Relaxed structures from a DFT study of B on Se's site in Sb2Se3 (Pnma)

They can include metastable forms and reference structures, such as a clean host or a free molecule. Learned potentials proposed many of the starting structures, and made any amorphous part.

A periodic cell (BSb48Se71, charge -1), relaxed in r2SCAN+rVV10:
120
Lattice="0 11.9659 11.609 0 11.9659 -11.609 -12.0115 0 11.609" pbc="T T T"
Se -0.653 11.052 -7.397
Se -0.486 15.029 -7.333
Sb -1.849 9.098 -5.217
Sb -6.351 11.005 -3.822
Se -1.956 14.497 -3.825
Se -2.518 6.978 -3.54
Se -2.692 10.861 -3.486
Se -8.524 11.022 -2.251
B -0.602 14.194 -2.286
Sb -0.516 10.87 -2.03
Sb -0.334 3.038 -1.943
Sb -0.335 6.962 -1.894
Sb -0.373 19.162 -1.798
Se -5.384 9.031 -1.494
Se -5.341 13.005 -1.488
Se -5.339 17.011 -1.49
Se -1.412 13.06 -0.803
Se -1.553 4.983 -0.608
Se -1.567 17.171 -0.58
Se -1.606 21.155 -0.59
Se -1.578 8.843 -0.504
Sb -7.769 8.988 -0.432
Sb -7.739 12.996 -0.444
Sb -4.279 7.034 0.448
Sb -4.269 11.001 0.415
Sb -4.225 15.002 0.438
Sb -4.261 19.022 0.465
Se -10.496 11.04 0.609
Se -6.68 7.014 1.481
Se -6.633 11.01 1.493
Se -6.61 15 1.485
Sb -11.599 13.011 2.037
Se -3.441 12.998 2.229
Se -3.462 5.037 2.253
Se -3.497 9.006 2.251
Se -3.472 17.003 2.261
Se -3.492 20.995 2.28
Se -9.487 9.063 3.544
Se -9.354 17.052 3.521
Se -9.447 12.991 3.569
Sb -5.644 9.008 3.839
Sb -5.619 12.997 3.797
Sb -5.647 17.018 3.812
Sb -5.596 5.014 3.874
Sb -5.671 21.024 3.853
Se -0.594 18.993 4.223
Se -0.587 7.007 4.321
Se -0.621 10.994 4.278
Se -0.608 14.996 4.257
Se -4.382 3.059 5.216
Se -4.427 7.033 5.192
Sb -10.315 10.986 5.238
Se -4.455 11.007 5.168
Se -4.457 15.008 5.166
Se -4.474 19.006 5.179
Se -4.445 22.988 5.184
Sb -10.142 18.998 5.253
Sb -10.292 7.02 5.424
Sb -10.234 14.977 5.597
Sb -1.569 4.883 6.145
Sb -1.711 12.951 6.204
Sb -1.706 8.922 6.291
Sb -1.746 16.979 6.274
Se -7.525 1.051 6.408
Se -7.51 5.034 6.434
Se -7.535 9 6.439
Se -7.511 12.993 6.418
Se -7.529 20.978 6.444
Se -7.504 16.976 6.456
Se -11.336 5.023 7.239
Se -11.224 17.053 7.195
Se -11.408 9.008 7.272
Sb -11.745 13.113 7.457
Sb -6.268 14.974 7.733
Sb -6.348 3.026 7.778
Sb -6.322 7.021 7.807
Sb -6.367 10.991 7.803
Sb -6.33 18.977 7.814
Se -2.422 6.98 8.043
Se -2.499 11.024 8.025
Se -2.477 14.999 8.025
Se -8.449 14.959 9.332
Se -8.507 3.03 9.352
Se -8.502 7.016 9.356
Se -8.542 11.012 9.351
Se -8.527 18.987 9.353
Sb -0.336 11.074 9.62
Se -5.367 9.026 10.128
Se -5.354 12.992 10.135
Sb -11.407 15.947 10.076
Se -5.373 16.997 10.101
Se -1.548 13.046 10.963
Sb -7.725 5.014 11.176
Sb -7.763 8.998 11.172
Sb -7.741 12.991 11.18
Sb -7.751 16.995 11.165
Sb -4.278 11.028 12.08
Sb -4.262 15.007 12.061
Se -10.427 3.044 12.243
Se -10.446 7.028 12.169
Se -10.494 10.987 12.182
Se -10.501 19.054 12.299
Se -10.435 14.975 12.363
Se -6.65 7.025 13.108
Se -6.655 11.017 13.132
Se -6.648 15.007 13.097
Sb -11.629 8.973 13.494
Sb -11.701 12.911 13.607
Sb -11.566 4.96 13.734
Sb -11.728 21.106 13.685
Sb -11.682 17.16 13.802
Se -3.453 13.027 13.86
Se -9.443 9.038 15.097
Se -9.495 12.991 15.1
Se -9.44 17.03 15.186
Sb -5.598 13.036 15.467
Sb -10.25 14.959 16.929
Sb -10.264 10.956 16.953
Se -11.314 9.039 18.879
Se -11.343 13.007 18.86

A periodic cell (BSb24Se35, atomic moments summing to 0.5 μB), relaxed in r2SCAN+rVV10 with forces of up to 0.17 eV/Å left:
60
Lattice="0 0 -11.609 0 -11.9659 0 -12.0115 0 0" pbc="T T T"
Sb -4.307 -9.017 -11.268
Sb -4.33 -5.025 -11.251
Sb -4.33 -1.028 -11.235
Se -10.56 -9.047 -10.968
Se -10.548 -1.073 -11.015
Se -10.488 -4.992 -10.923
Se -6.676 -9.024 -10.206
Se -6.731 -5.053 -10.228
Se -6.703 -1.063 -10.178
Sb -11.845 -11.03 -9.594
Se -3.492 -11.007 -9.456
Sb -11.825 -7.015 -9.518
Se -3.509 -7.022 -9.45
Sb -11.778 -3.004 -9.516
Se -3.534 -3.049 -9.431
Se -9.544 -11.029 -8.289
Se -9.512 -7.093 -8.171
Se -9.503 -2.991 -8.112
Sb -5.642 -11.006 -7.835
Sb -5.644 -7.01 -7.805
Sb -5.664 -3.007 -7.813
Se -0.692 -9.05 -7.588
Se -0.626 -5.042 -7.399
Se -0.635 -1.01 -7.417
Sb -10.35 -9.037 -6.54
Se -4.444 -8.992 -6.478
Se -4.464 -5.001 -6.476
Se -4.449 -1.024 -6.495
Sb -10.276 -1.077 -6.365
Sb -10.294 -5.038 -6.268
Sb -1.666 -2.901 -5.438
Se -7.582 -11.063 -5.314
Se -7.572 -7.08 -5.261
Se -7.568 -3.081 -5.251
Sb -1.845 -7.001 -5.099
Se -11.346 -7.047 -4.495
Se -11.249 -3.035 -4.506
Sb -0.216 -10.993 -4.271
Sb -6.342 -9.076 -4.017
Sb -6.382 -5.073 -3.871
Sb -6.406 -1.072 -3.914
Se -2.155 -0.76 -3.799
Se -2.4 -4.895 -3.542
Se -2.523 -8.978 -3.384
B -0.912 -9.786 -2.416
Se -8.551 -9.091 -2.379
Se -8.586 -1.046 -2.357
Se -8.587 -5.057 -2.345
Sb -11.485 -8.14 -1.699
Sb -0.23 -4.859 -1.661
Sb -0.181 -1.017 -1.724
Se -5.407 -11.029 -1.569
Se -5.414 -7.039 -1.599
Se -5.421 -3.044 -1.604
Se -1.54 -10.924 -0.831
Se -1.545 -6.819 -0.575
Se -1.647 -2.917 -0.583
Sb -7.798 -11.057 -0.529
Sb -7.804 -7.059 -0.538
Sb -7.808 -3.076 -0.529

A periodic cell (BSb48Se71, charge +2, atomic moments summing to 0.6 μB), relaxed in r2SCAN+rVV10:
120
Lattice="0 11.9659 11.609 0 11.9659 -11.609 -12.0115 0 11.609" pbc="T T T"
Se -0.608 15.063 -7.465
Se -0.616 11.133 -7.37
Se -4.396 11.049 -6.402
Sb -1.639 9.186 -5.453
Sb -1.11 13.146 -4.381
Sb -6.345 11.019 -3.816
Se -2.431 7.135 -3.599
Se -2.404 11.039 -3.5
Se -2.631 14.914 -3.247
Se -8.522 11.037 -2.268
B -1.127 14.023 -2.216
Sb -0.304 3.099 -1.968
Sb -0.264 7.011 -1.993
Sb -0.246 19.209 -1.838
Sb -0.257 10.904 -1.691
Se -5.354 9.04 -1.506
Se -5.348 13.01 -1.488
Se -5.311 17.016 -1.506
Se -1.531 5.081 -0.679
Se -1.522 8.899 -0.575
Se -1.564 12.913 -0.615
Se -1.444 17.216 -0.62
Se -1.562 21.142 -0.619
Sb -7.741 9.007 -0.457
Sb -7.733 13.003 -0.463
Sb -4.278 7.011 0.456
Sb -4.282 11.016 0.464
Sb -4.223 15.021 0.467
Sb -4.243 19.043 0.468
Se -10.512 11.087 0.575
Se -6.661 7.037 1.489
Se -6.648 11.016 1.525
Se -6.597 15.013 1.494
Sb -11.722 13.107 1.937
Se -3.444 5.047 2.249
Se -3.459 9.018 2.254
Se -3.456 13.021 2.278
Se -3.424 17.011 2.261
Se -3.45 21.017 2.269
Se -9.43 13.071 3.339
Se -9.447 9.142 3.509
Se -9.466 17.047 3.495
Sb -5.607 9.029 3.831
Sb -5.635 13.019 3.819
Sb -5.605 17.046 3.817
Sb -5.579 5.021 3.894
Sb -5.606 21.04 3.867
Se -0.58 15.042 4.235
Se -0.602 11.038 4.291
Se -0.565 19.064 4.27
Se -0.678 6.976 4.474
Sb -10.215 15.043 5.066
Se -4.364 3.046 5.207
Se -4.404 7.038 5.206
Se -4.459 11.027 5.188
Sb -10.212 11.065 5.154
Se -4.472 15.019 5.208
Se -4.425 19.017 5.195
Sb -10.234 7.095 5.434
Sb -10.247 19.08 5.439
Sb -1.67 5.152 6.284
Sb -1.786 9.091 6.339
Sb -1.729 13.075 6.252
Sb -1.74 17.124 6.262
Se -7.507 1.056 6.4
Se -7.497 5.044 6.418
Se -7.517 9.02 6.425
Se -7.587 13.01 6.417
Se -7.551 17.006 6.419
Se -7.515 20.982 6.431
Se -11.313 5.093 7.221
Se -11.267 9.114 7.202
Se -11.344 16.914 7.394
Sb -6.355 14.994 7.686
Sb -6.339 3.038 7.779
Sb -6.32 7.041 7.805
Sb -6.386 11.027 7.788
Sb -6.35 18.98 7.816
Se -2.46 15.082 8.021
Se -2.442 7.1 8.096
Se -2.485 11.103 8.073
Se -8.509 3.043 9.345
Se -8.503 7.025 9.346
Se -8.539 11.018 9.39
Se -8.518 14.989 9.38
Se -8.528 19.002 9.361
Sb -0.291 11.13 9.694
Sb -11.605 15.634 9.956
Se -5.352 9.04 10.113
Se -5.374 17.005 10.123
Se -5.376 13.021 10.153
Se -1.551 13.106 10.957
Sb -7.699 5.032 11.142
Sb -7.74 9.01 11.167
Sb -7.751 12.997 11.212
Sb -7.738 17.002 11.21
Sb -4.28 11.057 12.077
Sb -4.272 15.008 12.071
Se -10.517 3.126 12.189
Se -10.405 7.023 12.214
Se -10.537 10.955 12.322
Se -10.451 19.127 12.296
Se -10.512 15.018 12.353
Se -6.617 7.035 13.113
Se -6.652 11.021 13.131
Se -6.652 15.023 13.117
Sb -11.721 5.024 13.607
Sb -11.647 8.922 13.57
Sb -11.711 21.142 13.632
Sb -11.646 17.158 13.72
Sb -11.772 12.98 13.875
Se -3.449 13.034 13.864
Se -9.476 13.028 15.125
Se -9.427 17.052 15.138
Se -9.514 8.964 15.222
Sb -5.589 13.04 15.5
Sb -10.202 15.055 16.924
Sb -10.263 11.062 17.045
Se -11.335 9.098 18.871
Se -11.322 13.07 18.851

A periodic cell (BSb48Se71, charge -1), relaxed in r2SCAN+rVV10:
120
Lattice="0 11.9659 11.609 0 11.9659 -11.609 -12.0115 0 11.609" pbc="T T T"
Se -0.65 14.924 -7.494
Se -0.518 11.053 -7.354
Sb -1.559 9.291 -5.467
Sb -1.87 16.817 -5.002
Se -2.017 11.444 -3.886
Sb -6.344 10.941 -3.82
Se -2.469 7.089 -3.564
Se -2.573 15.063 -3.169
B -0.888 14.237 -2.363
Se -8.499 10.951 -2.251
Sb -0.338 3.01 -1.968
Sb -0.398 6.976 -1.842
Sb -0.134 10.956 -1.847
Sb -0.244 19.122 -1.674
Se -5.339 8.945 -1.483
Se -5.334 12.942 -1.472
Se -5.352 16.926 -1.475
Se -1.447 13.013 -0.794
Se -1.572 4.932 -0.621
Se -1.567 21.112 -0.569
Se -1.67 8.72 -0.425
Sb -7.728 8.939 -0.407
Sb -7.737 12.929 -0.43
Se -1.499 17.202 -0.434
Sb -4.234 7.009 0.449
Sb -4.241 10.959 0.442
Sb -4.234 14.941 0.411
Sb -4.262 18.943 0.494
Se -10.444 10.99 0.561
Se -6.68 6.951 1.49
Se -6.626 10.95 1.492
Se -6.606 14.932 1.489
Sb -11.617 13.033 1.984
Se -3.451 12.945 2.246
Se -3.456 4.968 2.273
Se -3.52 8.944 2.279
Se -3.473 16.927 2.277
Se -3.465 20.918 2.287
Se -9.392 9.013 3.528
Se -9.408 12.968 3.453
Se -9.474 16.912 3.533
Sb -5.628 12.937 3.819
Sb -5.639 16.944 3.836
Sb -5.604 4.945 3.874
Sb -5.672 8.934 3.86
Sb -5.627 20.935 3.878
Se -0.636 6.954 4.253
Se -0.632 10.966 4.31
Se -0.606 14.973 4.256
Se -0.539 18.997 4.264
Se -4.406 2.972 5.225
Se -4.447 6.972 5.21
Se -4.459 10.935 5.177
Se -4.465 14.925 5.195
Sb -10.355 14.952 5.237
Se -4.451 18.909 5.207
Se -4.397 22.896 5.212
Sb -10.137 10.939 5.272
Sb -10.286 18.967 5.312
Sb -10.219 6.963 5.436
Sb -1.71 12.969 6.217
Sb -1.729 8.91 6.293
Sb -1.751 17.099 6.326
Se -7.513 0.976 6.423
Se -7.528 12.915 6.432
Se -7.514 20.91 6.45
Se -7.499 4.968 6.457
Se -7.502 8.956 6.473
Se -7.545 16.917 6.453
Se -11.316 5.018 7.242
Se -11.217 9.013 7.211
Se -11.369 16.889 7.202
Sb -11.812 12.94 7.649
Sb -6.332 14.921 7.745
Sb -6.326 2.963 7.805
Sb -6.321 6.96 7.842
Sb -6.317 10.952 7.821
Sb -6.336 18.897 7.834
Se -2.485 10.969 8.029
Se -2.486 15.012 8.019
Se -2.45 7.019 8.167
Se -8.51 2.962 9.362
Se -8.512 6.951 9.379
Se -8.492 10.927 9.384
Se -8.505 14.872 9.367
Se -8.518 18.922 9.378
Sb -0.309 11.039 9.643
Sb -11.462 15.885 10.038
Se -5.357 8.946 10.142
Se -5.376 16.909 10.109
Se -5.359 12.929 10.151
Se -1.554 12.999 10.935
Sb -7.74 4.946 11.19
Sb -7.748 8.928 11.196
Sb -7.744 12.909 11.201
Sb -7.734 16.95 11.203
Sb -4.28 10.971 12.085
Sb -4.266 14.964 12.091
Se -10.496 3.03 12.206
Se -10.457 6.965 12.268
Se -10.505 10.96 12.251
Se -10.437 19.025 12.314
Se -10.468 14.943 12.37
Se -6.649 6.944 13.141
Se -6.642 14.938 13.143
Se -6.647 10.935 13.153
Sb -11.715 8.873 13.579
Sb -11.741 4.926 13.714
Sb -11.73 12.905 13.698
Sb -11.629 21.083 13.672
Sb -11.654 17.069 13.775
Se -3.442 12.948 13.87
Se -9.477 8.971 15.143
Se -9.496 12.951 15.121
Se -9.402 16.957 15.175
Sb -5.585 12.95 15.486
Sb -10.25 14.95 16.948
Sb -10.26 10.928 16.973
Se -11.319 8.974 18.862
Se -11.343 12.983 18.873

A periodic cell (BSb48Se71, charge +1), relaxed in r2SCAN+rVV10:
120
Lattice="0 11.9659 11.609 0 11.9659 -11.609 -12.0115 0 11.609" pbc="T T T"
Se -0.613 15.006 -7.571
Se -0.59 11.138 -7.381
Se -4.398 11.02 -6.404
Sb -1.617 9.241 -5.432
Sb -0.9 13.232 -4.315
Sb -6.333 11.015 -3.818
Se -2.449 7.151 -3.596
Se -2.333 11.162 -3.541
Se -2.496 14.976 -3.274
Se -8.508 11.03 -2.267
B -0.951 14.166 -2.166
Sb -0.322 3.08 -1.995
Sb -0.283 7.039 -2.011
Sb -0.274 19.12 -1.769
Sb -0.233 10.969 -1.681
Se -5.349 9.018 -1.527
Se -5.343 13.008 -1.49
Se -5.322 17 -1.485
Se -1.524 5.082 -0.683
Se -1.518 8.958 -0.597
Se -1.52 12.993 -0.622
Se -1.569 21.103 -0.618
Sb -7.734 8.997 -0.465
Se -1.518 17.196 -0.52
Sb -7.723 12.994 -0.445
Sb -4.268 6.995 0.434
Sb -4.259 11.008 0.435
Se -10.489 11.019 0.536
Sb -4.232 15 0.463
Sb -4.248 19.014 0.483
Se -6.652 7.015 1.467
Se -6.629 10.998 1.499
Se -6.608 14.999 1.502
Sb -11.68 13.08 1.931
Se -3.448 5.033 2.24
Se -3.461 9.004 2.236
Se -3.461 12.996 2.264
Se -3.461 16.991 2.275
Se -3.444 20.987 2.285
Se -9.389 13.027 3.304
Se -9.444 9.091 3.511
Se -9.451 17.014 3.482
Sb -5.606 8.997 3.813
Sb -5.639 12.992 3.814
Sb -5.637 17.019 3.825
Sb -5.587 5 3.875
Sb -5.61 21.014 3.861
Se -0.618 11.005 4.33
Se -0.604 15.031 4.271
Se -0.575 19.061 4.296
Se -0.664 6.987 4.391
Sb -10.177 11.064 5.118
Sb -10.256 15.044 5.066
Se -4.374 3.037 5.21
Se -4.418 7.018 5.2
Se -4.453 10.996 5.178
Se -4.467 14.991 5.183
Se -4.444 18.984 5.203
Sb -10.264 18.998 5.436
Sb -10.244 7.075 5.465
Sb -1.693 5.137 6.247
Sb -1.756 9.058 6.308
Sb -1.735 13.034 6.263
Sb -1.748 17.114 6.268
Se -7.505 1.055 6.406
Se -7.494 5.037 6.432
Se -7.508 9.009 6.432
Se -7.547 12.99 6.414
Se -7.533 16.969 6.428
Se -7.507 20.983 6.434
Se -11.255 9.122 7.224
Se -11.313 16.874 7.173
Se -11.334 5.083 7.262
Sb -6.302 14.97 7.694
Sb -6.333 3.03 7.789
Sb -6.313 7.026 7.813
Sb -6.349 11.006 7.783
Sb -6.342 18.97 7.81
Se -2.498 15.068 8.029
Se -2.428 7.031 8.078
Se -2.499 11.052 8.069
Se -8.528 18.974 9.347
Se -8.501 3.033 9.354
Se -8.494 7.018 9.357
Se -8.505 11.001 9.374
Se -8.469 14.939 9.35
Sb -0.288 11.085 9.674
Se -5.334 9.017 10.124
Se -5.332 12.987 10.144
Sb -11.482 15.813 10.051
Se -5.364 16.986 10.097
Se -1.546 13.064 10.932
Sb -7.711 5.025 11.161
Sb -7.719 9.003 11.179
Sb -7.714 12.986 11.185
Sb -7.735 16.972 11.162
Sb -4.257 11.026 12.076
Sb -4.256 14.992 12.056
Se -10.507 3.102 12.163
Se -10.4 7.041 12.227
Se -10.515 10.994 12.312
Se -10.455 19.078 12.307
Se -10.487 14.986 12.397
Se -6.63 7.02 13.127
Se -6.628 11.002 13.138
Se -6.632 15.007 13.107
Sb -11.719 5.007 13.584
Sb -11.615 8.946 13.597
Sb -11.699 21.114 13.609
Sb -11.76 12.979 13.79
Sb -11.652 17.135 13.781
Se -3.442 13.021 13.854
Se -9.491 13.009 15.144
Se -9.486 8.986 15.211
Se -9.424 17.038 15.19
Sb -5.581 13.02 15.486
Sb -10.23 15.007 16.949
Sb -10.258 10.995 17.027
Se -11.322 9.032 18.874
Se -11.347 13.045 18.894

A periodic cell (BSb48Se71, charge -2, atomic moments summing to 0.5 μB), relaxed in r2SCAN+rVV10:
120
Lattice="0 11.9659 11.609 0 11.9659 -11.609 -12.0115 0 11.609" pbc="T T T"
Se -0.615 11.028 -7.319
Se -0.55 14.996 -7.348
Sb -1.825 9.078 -5.215
Sb -1.812 16.835 -5.106
Sb -6.333 10.981 -3.818
Se -2.554 10.952 -3.563
Se -2.509 6.993 -3.506
Se -2.448 14.94 -3.391
B -0.781 14.232 -2.464
Se -8.514 10.984 -2.244
Sb -0.422 10.848 -2.023
Sb -0.335 3.029 -1.882
Sb -0.308 6.964 -1.787
Sb -0.259 19.155 -1.639
Se -5.375 9 -1.477
Se -5.359 12.982 -1.469
Se -5.374 16.965 -1.479
Se -1.429 13.046 -0.906
Se -1.575 4.974 -0.579
Se -1.607 21.141 -0.558
Se -1.614 8.852 -0.501
Se -1.537 17.188 -0.492
Sb -7.761 8.982 -0.406
Sb -7.767 12.958 -0.424
Sb -4.262 10.977 0.418
Sb -4.244 14.968 0.407
Sb -4.28 7.013 0.459
Sb -4.287 18.974 0.483
Se -10.473 11.024 0.654
Se -6.681 6.989 1.501
Se -6.633 10.99 1.494
Se -6.623 14.971 1.483
Sb -11.593 12.996 2.157
Se -3.452 12.983 2.223
Se -3.488 5.008 2.273
Se -3.505 8.982 2.265
Se -3.488 16.977 2.27
Se -3.502 20.954 2.289
Se -9.378 17.043 3.513
Se -9.445 9.026 3.583
Se -9.434 12.967 3.653
Sb -5.617 12.969 3.829
Sb -5.661 16.984 3.821
Sb -5.635 4.986 3.891
Sb -5.654 8.98 3.855
Sb -5.673 20.983 3.871
Se -0.574 18.962 4.228
Se -0.595 7.022 4.272
Se -0.638 10.996 4.33
Se -0.621 14.986 4.27
Se -4.431 3.016 5.223
Se -4.445 7.005 5.202
Se -4.435 10.975 5.175
Se -4.45 14.979 5.176
Sb -10.195 18.977 5.229
Se -4.475 18.962 5.189
Se -4.451 22.947 5.198
Sb -10.259 6.989 5.396
Sb -10.304 10.963 5.411
Sb -10.337 14.931 5.617
Sb -1.712 12.945 6.222
Sb -1.694 8.903 6.314
Sb -1.748 16.991 6.341
Se -7.532 1.019 6.439
Se -7.472 12.965 6.43
Se -7.516 5.006 6.463
Se -7.514 8.987 6.466
Se -7.524 16.958 6.468
Se -7.528 20.956 6.462
Se -11.34 17.021 7.234
Se -11.331 5.008 7.268
Se -11.374 8.954 7.273
Sb -11.446 13.045 7.624
Sb -6.34 3.001 7.808
Sb -6.325 6.997 7.837
Sb -6.335 10.969 7.849
Sb -6.28 14.961 7.759
Sb -6.326 18.946 7.814
Se -2.488 11.005 8.046
Se -2.435 7.015 8.149
Se -2.478 14.999 8.063
Se -8.475 14.932 9.349
Se -8.519 3.001 9.378
Se -8.518 6.983 9.37
Se -8.532 10.971 9.365
Se -8.523 18.968 9.365
Sb -0.337 11.065 9.674
Sb -11.459 15.919 10.021
Se -5.382 8.987 10.142
Se -5.37 12.962 10.144
Se -5.385 16.965 10.119
Se -1.573 13.026 10.989
Sb -7.755 4.968 11.213
Sb -7.795 8.951 11.176
Sb -7.76 12.949 11.203
Sb -7.771 16.984 11.171
Sb -4.296 10.998 12.09
Sb -4.277 14.985 12.091
Se -10.497 7.052 12.185
Se -10.509 10.995 12.198
Se -10.472 3.014 12.3
Se -10.462 14.948 12.341
Se -10.489 19.047 12.321
Se -6.67 6.988 13.135
Se -6.671 10.986 13.149
Se -6.662 14.972 13.128
Sb -11.66 8.958 13.555
Sb -11.704 12.913 13.619
Sb -11.687 17.11 13.789
Sb -11.685 21.126 13.785
Sb -11.648 4.898 13.864
Se -3.472 12.991 13.881
Se -9.452 9.044 15.118
Se -9.516 12.982 15.122
Se -9.422 16.981 15.167
Sb -5.631 12.993 15.473
Sb -10.279 10.953 17.004
Sb -10.268 14.959 16.95
Se -11.306 9.022 18.903
Se -11.347 13.003 18.885

A periodic cell (BSb48Se71, atomic moments summing to 0.5 μB), relaxed in r2SCAN+rVV10:
120
Lattice="0 11.9659 11.609 0 11.9659 -11.609 -12.0115 0 11.609" pbc="T T T"
Se -0.647 14.94 -7.541
Se -0.588 11.083 -7.368
Sb -1.609 9.28 -5.461
Sb -1.847 16.815 -5.037
Sb -0.1 12.989 -4.097
Sb -6.352 10.958 -3.823
Se -2.143 11.338 -3.76
Se -2.487 7.111 -3.593
Se -2.553 14.995 -3.226
Se -8.526 10.976 -2.276
B -0.904 14.189 -2.29
Sb -0.358 3.048 -1.987
Sb -0.375 7.013 -1.956
Sb -0.208 10.941 -1.676
Sb -0.291 19.109 -1.706
Se -5.376 8.961 -1.514
Se -5.365 12.96 -1.491
Se -5.377 16.948 -1.492
Se -1.574 5.023 -0.656
Se -1.503 13.022 -0.715
Se -1.624 8.927 -0.597
Se -1.597 21.101 -0.586
Sb -7.766 8.967 -0.452
Se -1.523 17.181 -0.454
Sb -7.757 12.952 -0.445
Sb -4.288 6.959 0.439
Sb -4.276 10.953 0.437
Sb -4.264 14.957 0.422
Se -10.485 10.989 0.538
Sb -4.289 18.955 0.487
Se -6.682 6.969 1.469
Se -6.654 10.958 1.484
Se -6.639 14.95 1.479
Sb -11.683 13.047 1.943
Se -3.48 12.96 2.24
Se -3.48 4.989 2.253
Se -3.503 8.953 2.25
Se -3.503 16.94 2.272
Se -3.488 20.925 2.28
Se -9.433 12.979 3.375
Se -9.438 9.045 3.529
Se -9.485 16.932 3.491
Sb -5.65 8.952 3.845
Sb -5.656 12.943 3.803
Sb -5.673 16.962 3.829
Sb -5.619 4.958 3.888
Sb -5.646 20.949 3.867
Se -0.651 6.942 4.285
Se -0.64 10.971 4.334
Se -0.617 14.992 4.272
Se -0.576 19.013 4.273
Sb -10.32 14.976 5.126
Se -4.406 2.987 5.212
Se -4.445 6.985 5.205
Sb -10.197 10.992 5.215
Se -4.474 10.958 5.176
Se -4.494 14.943 5.181
Se -4.473 18.92 5.2
Se -4.421 22.912 5.201
Sb -10.312 18.957 5.372
Sb -10.255 7.018 5.452
Sb -1.757 8.92 6.284
Sb -1.747 12.976 6.257
Sb -1.773 17.094 6.289
Se -7.518 0.999 6.418
Se -7.51 4.991 6.449
Se -7.526 8.975 6.449
Se -7.568 12.941 6.419
Se -7.571 16.926 6.441
Se -7.531 20.925 6.44
Se -11.257 9.051 7.216
Se -11.361 16.867 7.201
Se -11.355 5.049 7.266
Sb -6.344 14.931 7.707
Sb -6.34 2.987 7.805
Sb -6.343 6.986 7.833
Sb -6.369 10.971 7.812
Sb -6.362 18.916 7.82
Se -2.507 10.971 8.036
Se -2.522 15.031 8.024
Se -2.467 6.998 8.146
Se -8.528 2.986 9.348
Se -8.536 6.976 9.365
Se -8.538 10.959 9.379
Se -8.507 14.89 9.363
Se -8.547 18.93 9.357
Sb -0.322 11.05 9.659
Se -5.386 8.97 10.136
Sb -11.478 15.849 10.054
Se -5.392 16.932 10.112
Se -5.375 12.944 10.154
Se -1.579 13.023 10.921
Sb -7.762 4.976 11.173
Sb -7.773 8.953 11.192
Sb -7.76 12.934 11.2
Sb -7.764 16.947 11.183
Sb -4.302 10.982 12.08
Sb -4.284 14.954 12.077
Se -10.529 3.049 12.174
Se -10.484 7.002 12.253
Se -10.545 10.954 12.304
Se -10.462 19.037 12.314
Se -10.49 14.943 12.389
Se -6.681 6.969 13.122
Se -6.659 14.957 13.128
Se -6.668 10.95 13.151
Sb -11.755 4.957 13.648
Sb -11.677 21.088 13.643
Sb -11.698 8.872 13.678
Sb -11.76 12.929 13.755
Sb -11.669 17.088 13.785
Se -3.468 12.966 13.861
Se -9.497 8.98 15.181
Se -9.513 12.965 15.15
Se -9.426 16.981 15.189
Sb -5.609 12.964 15.489
Sb -10.279 10.952 17.023
Sb -10.254 14.977 16.953
Se -11.341 8.961 18.864
Se -11.369 13.003 18.902
